| Compound | Space group | Case | Method | Remark | Result | experimental value |
|---|---|---|---|---|---|---|
| orthorhombic SnWO5 (tin tungsten oxide) | #38 | - | rMS-RPBEl | - | computed band-gap energy 0.2 eV | - |
| trigonal NaSnP (sodium tin phosphide) | #156 | - | r²SCAN | - | volume 26 Å3/atom | - |
| trigonal HfPt3S8 (hafnium platinum sulfide) | #164 | biaxially strained by -3% in the (0001) plane | r²SCAN+D3(BJ) | - | lattice constant a 3.459 Å; c-axis lattice parameter 22.18 Å; mass density 7.371 g cm⁻³; avg. NN distance rNN 2.403 Å; shortest bond length from Pt to its first coordination sphere 2.368 Å; longest Pt–X distance (X = first-shell neighbor) 2.371 Å | - |
| hexagonal CaAg2Ga3 intermetallic | #191 | - | GGA-PBEsol | - | volume 19 Å3/atom | - |
| monoclinic Cd3In3P3Se2S | #8 | - | HSE | - | mass density 5.007 g cm⁻³; avg. NN distance rNN 2.564 Å; lattice constant a 7.291 Å; b-axis length 12.63 Å; c-axis lattice parameter 7.360 Å; β (conventional cell) 109.3 deg | - |
| monoclinic Pb3Si4Ge | #6 | - | GGA-PBEsol | - | polycrystalline longitudinal elastic wave velocity vl 3.547 km/s; polycrystalline transverse sound velocity 1.767 km/s; Debye temperature from elastic constants 196.9 K | - |
| tetragonal Cs2SnCl5I | #107 | - | r²SCAN+D3(BJ) | without LO-TO splitting | top zone-centre optical mode 296 cm^-1 | - |
| tetragonal Sc2RuAl intermetallic | #123 | at 1.5 GPa | MS-B86bl | - | volume 18 Å3/atom | - |
| trigonal LaAuZnSb2 (lanthanum gold zinc antimonide) | #156 | - | vdW-DF3-opt2 | - | volume 27 Å3/atom | - |
| orthorhombic HfNb2Ni6Ga3 intermetallic | #71 | - | HSE | - | computed band-gap energy 0.0 eV | - |
| orthorhombic AtCl3 | #36 | [100]–[001] shear strain: +3.6% | r²SCAN+D3(BJ) | - | min. optical phonon freq. at Γ (imag. as negative) 27.60 cm^-1 | - |
| Cu3Sn | P63/mmc | +3% biaxial strain in the (11-20) plane, other dimensions held | PET-MAD-S 1.6 (machine-learned potential) | - | elastic strain energy 17.78 meV/atom; average of the two in-plane principal stresses (tension taken as positive) 6.288 GPa | - |
| trigonal Ga3AlN4 (gallium aluminum nitride) | #156 | biaxially strained by +1.2% in the (0001) plane | LDA | - | volume 11 Å3/atom | - |
| monoclinic Mg3Nb2O8 (magnesium niobium oxide) | #12 | - | r²SCAN | - | volume 12 Å3/atom | - |
| Na2SnGeI6 | R3 | - | EV93 | doubtful | conduction-band effective mass 0.40 mₑ | - |
| K2InBiI5Br | P1 | - | PET-OMat-S (machine-learned potential) | - | Voigt–Reuss–Hill shear modulus 3.85 GPa; E_VRH 10.35 GPa; highest Γ-point phonon frequency of the simulation cell 112.1 cm^-1; ΔE_mix vs. R3 K2InBiBr6 and R3 K2InBiI6 1.559 meV/atom; Poisson's ratio νH in the Hill approximation 0.345; polycrystalline longitudinal elastic wave velocity vl 2.043 km/s | - |
| orthorhombic K2Li2SnTe4 (potassium lithium tin telluride) | #21 | - | rev-vdW-DF2 | - | mh* (harmonic average over directions) 0.889 mₑ | - |
| Al4PAs3 | Amm2 | - | PET-OMAD-S (machine-learned potential) | without LO-TO splitting | top zone-centre optical mode 395 cm^-1 | - |
| trigonal CdZrSeO6 | #149 | in the unit cell of CdTiSeO6 | HSE | without LO-TO splitting | top zone-centre optical mode 772 cm^-1 | - |
| tetragonal ZrNbGe2Sb2 | #99 | biaxially strained by -2% in the (001) plane | MACE-MPA-0 (machine-learned potential) | without LO-TO splitting | top zone-centre optical mode 247 cm^-1 | - |
| InGa3N4 | P-4m2 | +2.25% uniaxial strain along [100] | HSE | - | computed lowest direct bandgap 1.950 eV | In0.25Ga0.75N (alloy, wurtzite, P63mc): band gap = 2.71 eV (film, spectroscopic ellipsometry) |
| hexagonal CoSe (cobalt(II) selenide) | #194 | - | GGA-PBEsol | - | elastic constant C13 111.6 GPa; elastic constant C33 257.6 GPa; elastic constant C44 37.41 GPa; Poisson's ratio νH in the Hill approximation 0.359; polycrystalline longitudinal elastic wave velocity vl 5.184 km/s; polycrystalline transverse sound velocity 2.428 km/s | - |
| orthorhombic Ca2MgIn3Zn4 intermetallic | #21 | - | r²SCAN+rVV10 | doubtful: it includes the strain energy of another functional's geometry | formation energy from the elements -0.3 eV/atom | - |
| L12 Cu3Al | #221 | - | LDA | - | volume 12 Å3/atom | - |